DFT results

compound & space group & system & functional & remark & E$_{form}$ [eV per atom] & experiment \\
\hline
copper gallium ditelluride (CuGaTe$_2$) & C2/m, monoclinic & - & MACE-MPA-0 (machine-learned potential) & - & -0.13 & CuGaTe2 (I-42d): formation enthalpy = -168.2 kJ/mol \\
Ba2ZrHfO6 & P4/mmm & started as P4mm & DFT-PBE & - & -3.34 & - \\
GdCo$_9$Ge$_4$ & I4/mcm, tetragonal & - & PBE+U & - & -0.25 & - \\
LaLuIn$_2$O$_6$ & R32, rhombohedral & - & DFT-PBEsol & - & -2.46 & - \\
LiAgH$_3$ & R3c, rhombohedral & - & DFT-PBE & - & 0.07 & - \\
sodium tetrahydridoborate (NaBH$_4$) & P4$_2$/nmc, tetragonal & - & MACE-MPA-0 (machine-learned potential) & - & -0.42 & NaBH4 (Fm-3m): formation enthalpy = -183.4 kJ/mol (powder, 298.15 K, calorimetry of hydrolysis in aqueous HCl) \\
GaIn$_2$NAs$_2$ & I-4m2, tetragonal & - & PBE+D3(BJ) & - & -0.03 & - \\
SnWS2Se2 & P-6m2 & - & PET-OMat-S (machine-learned potential) & doubtful: it includes the strain energy of another functional's geometry & -0.25 & - \\
Ba$_3$ReH$_7$ & P6$_3$/mmc, hexagonal & - & PET-OMat-S (machine-learned potential) & - & -0.38 & - \\
niobia (Nb$_2$O$_5$) & Pmm2, orthorhombic & - & DFT-PBEsol & - & -2.72 & Nb2O5 (phase not stated): formation enthalpy = -462.96 kcal/mol (298 K) \\
K$_{10}$N$_3$Br & P-6m2, hexagonal & - & PW91 & - & -0.02 & - \\
Cu$_3$AgBr$_4$ & P-43m, cubic & - & PET-OMAD-S+D3(BJ) (machine-learned potential) & - & -0.31 & - \\